DFT results

crystal; space group; system; functional; formation energy [eV per atom]; experiment
K2Mg(TeO3)2; R-3m; -; r2SCANh; -1.7; -
PdCu4Ga2; R-3m; -; DFT-PBEsol; -0.2; -
orthorhombic ZnSnN₂; Pna2₁; -; DFT (r2SCAN); -0.1; -
CsAlTe2; C2/c; -; DFT (r2SCAN); -1.0; -
pyroxene-type BiGaO₃; -; -; DFT (r2SCAN); -1.7; -
monoclinic Pb₂(CN₂)S; P2₁/m; -; DFT (r2SCAN); -0.2; -
orthorhombic KPdAgAs₂; Cmcm; -; r2SCAN+rVV10; -0.3; -
Li2BaCaBi2; P-3m1; -; r2SCAN+rVV10; -1.0; -
cubic RaAu; Pm3̄m; -; DFT-PBEsol; -0.5; -
hexagonal K₅CuAs₂; P6₃/mmc; -; r2SCAN+rVV10; -0.5; -
RbHgAuSe2; Pccm; -; r2SCAN+rVV10; -0.5; -
cubic ThMg₂; Fd3̄m; -; DFT (r2SCAN); 0.0; ThMg2 (phase not stated): formation enthalpy -7.5 kcal/mol (298 K)
PN2H; Cc; -; r2SCAN+rVV10; -0.5; -
SrHgSn2O6; Pmc21; -; DFT (r2SCAN); -1.8; -
rhombohedral MoB₃; R3̄m; -; DFT (r2SCAN); -0.3; -
cubic Rb₃RhH₆; Fm3̄m; -; DFT (r2SCAN); -0.4; -
hexagonal NiPdAs; P6̄2m; -; DFT (r2SCAN); -0.3; -
tetragonal SrBiI; P4/nmm; -; r2SCAN+rVV10; -1.4; -
monoclinic BiBr₃; P2₁/c; -; r2SCAN+rVV10; -0.8; formation enthalpy -276 kJ/mol (298 K)
MgGaCl3; R3m; -; DFT (r2SCAN); -1.5; -
hexagonal Hf₂PTe; P6₃/mmc; -; DFT (r2SCAN); -1.1; -
orthorhombic Ga₂AlN₃; Cmc2₁; -; hybrid DFT (HSE06); -0.9; -
trigonal Sc₂NCl₂; P3̄m1; -; rev-vdW-DF2; -2.2; -
rock salt CsBr; Fm3̄m; without spin polarization; DFT (r2SCAN); -2.0; CsBr (Pm-3m): formation enthalpy -97.7 kcal/mol (298 K)
trigonal HfNb₈C₈; P3̄1m; -; DFT-PBEsol; -0.7; -
cubic MgZrCl₆; Fm3̄m; -; DFT (r2SCAN); -2.0; -
triclinic NbS₂ICl; P1̄; -; optB86b-vdW; -0.9; -
Cs4Na3Ac7O14; R-3m; -; DFT (r2SCAN); -2.7; -
KAuPo; P63/mmc; -; r2SCAN+rVV10; -0.6; -
trigonal YMgPS; P3m1; -; DFT (r2SCAN); -1.7; -
tetragonal CaSi₂; -; -; r2SCAN+rVV10; -0.4; CaSi2 (6-layer polytype, R-3m): formation enthalpy -113.4 kJ/mol (powder, 298 K, Knudsen effusion mass spectrometry and microbalance)
tetragonal LaCoGeH; P4/nmm; -; DFT-PBEsol; -0.7; -